DFT (PBEsol) gives Sr3La3P3Te2Se (Cm, #8) a calculated energy band gap of 0.81 eV.
optB88-vdW gives ZrN (P-62m, #189) a calculated energy band gap of 0.00 eV. Experiment gives ZrN (NaCl type, Fm-3m) a band gap of 0 eV (a metal, no gap).
DFT (PBEsol) predicts that double perovskite Ba2LuSbO6 has a calculated energy band gap of 3.54 eV.
hybrid DFT (HSE06) predicts that Mg2CdHgSe4 (Pm, #6) (+0.5% (100) biaxial strain) has a calculated energy band gap of 1.74 eV.
DFT (r2SCAN) predicts that Pb2Zn5S5Te2 (R3m, #160) has a calculated energy band gap of 0.00 eV.
optB86b-vdW predicts that In7P6As (R3m, #160) has a calculated energy band gap of 0.22 eV.
DFT-LDA predicts that IrCu3 (P63/mmc, #194) has a calculated energy band gap of 0.00 eV.
DFT (r2SCAN) predicts that CrWPt2 (C2/m, #12) has a calculated energy band gap of 0.00 eV.
HSE06+D3(BJ) gives As2SSe2 (R-3m, #166) ((0001) biaxial strain, ε∥ = -2.25%, ε⊥ = 0) a calculated energy band gap of 0.76 eV. In the lab, unstrained As2SSe2 (amorphous) shows an optical gap of 1.62 eV (298 K, photon energy where absorption coefficient is about 8 cm-1, optical transmission).
TPSS predicts that KInSe2 (I-4m2, #119) (with the lattice vectors of KInS2) has a calculated energy band gap of 1.22 eV. In the lab, KInSe2 (C2/c) shows a band gap of 2.71 eV (film, UV/visible spectroscopy).
DSH predicts that KLiS (P-6m2, #187) has a calculated energy band gap of 4.69 eV.
SCAN+rVV10 gives Mg3CdZn4Te8 (P3m1, #156) a calculated energy band gap of 1.29 eV.